Compound, Symmetry, Case, measured, Theory, Remark, Result
KNbO₂(SeO₄)·H₂O, P2₁/c, "temperature: 300, mass of: Nb, mass: 50.9", -, "Boltzmann equation in r2SCAN, with Nb's mass set to 50.9", -, "off-diagonal share of the phonon thermal conductivity at 300 K from r2SCAN Boltzmann transport with one atomic species assigned a different mass 40.00 %; four-phonon scattering fraction for heat-carrying modes at 300 K from the Boltzmann transport equation with r2SCAN and an altered atomic mass for one element 24.0 %; Λ50 at 300 K (phonon BTE, r2SCAN, mass of one element changed) 11.9 nm; κL along a at 300 K (BTE, r2SCAN, one element's mass modified) 1.30 W m-1 K-1; κL along b at 300 K (r2SCAN, phonon BTE, modified mass for one element) 1.31 W m-1 K-1; κph ∥ c (300 K, phonon BTE, DFT-r2SCAN, modified mass for one element) 1.30 W m-1 K-1"
titanyl sulfate, Pnma, -, -, HSE06, -, theoretical E_gap 3.77 eV
V2Te2O9, Fdd2, -, -, "HSE06, of the electrons alone, at long wavelengths", -, birefringence Δn 0.034; refr. index 2.076
BaAs₂S₄, P1, -, -, "at 0 K, r2SCAN+rVV10", -, max. clamped EO coefficient rij 26.71 pm/V; highest clamped EO figure of merit n³r 606.3 pm/V; constant-strain n³r normalised by the permittivity along the field for the most favourable direction 36.18 pm/V
cochromite (cobalt chromite), -, -, "highest zone-centre phonon 688 cm⁻¹ (at 300 K, by Raman spectroscopy)", HSE06, -, highest Γ-point phonon frequency without LO–TO splitting (HSE06) 700 1/cm; HSE06 integrated intensity of the strongest infrared band 3299 km/mol per formula unit; total IR intensity per unit volume (HSE06) 67.48 km/mol per Å³; HSE06 intensity of the strongest IR band as a share of the total IR intensity 68 %; strongest IR-active phonon frequency from the HSE06 hybrid functional 478 1/cm
Lu₂MoO₆, C2/c, -, -, r²SCAN, -, ρ 8.21 g cm⁻³; energy relative to competing phases -31 meV per atom; crystal binding energy relative to isolated atoms 6.65 eV atom⁻¹
V₂ZnC MAX phase, -, -, -, r²SCAN, -, minimum over directions of the r2SCAN phonon-limited resistivity ρ at 300 K 56.08 μΩ·cm
lithium hexafluorotantalate, R3̄, -, -, HSE06, -, theoretical E_gap 8.67 eV
GeAsN₃, P2₁, -, -, r²SCAN, -, magnetic moment per atom 0.00 μ_B/atom
full-Heusler Sr₂AuBi, -, "carriers: electrons, per-atom: 0.1", -, GGA-PBEsol, -, critical temperature for superconductivity at an electron doping concentration of 0.1 per atom 0.5 K; superconducting critical temperature Tc at an electron doping of 0.1 per atom (anisotropic theory) 0.6 K; electron-phonon coupling strength with 0.1 extra electrons per atom 0.47; ω_log at an electron doping of 0.1 e/atom 5.6 meV
Dy₃GaO₆, Cmc2₁, -, -, r2SCAN+rVV10, without LO-TO splitting, highest optical phonon frequency at Γ 677 1/cm
BiTa₃O₉, P2₁/m, -, -, HSE06, -, theoretical min. direct gap 4.27 eV; ρ 8.82 g cm⁻³; energy relative to competing phases 12 meV per atom
Y4BTe3, Cmmm, -, -, r²SCAN, -, magnetic moment per atom 0.00 μ_B/atom
Y6Te2S, P21/c, -, -, r²SCAN, -, magnetic moment per atom 0.00 μ_B/atom
Sn₃Se₄, R3̄m, -, -, HSE06+D3, -, magnetic moment per atom 0.00 μ_B/atom
ZnMnF₆, R3̄, -, -, r2SCAN+U, -, bulk modulus B 36 GPa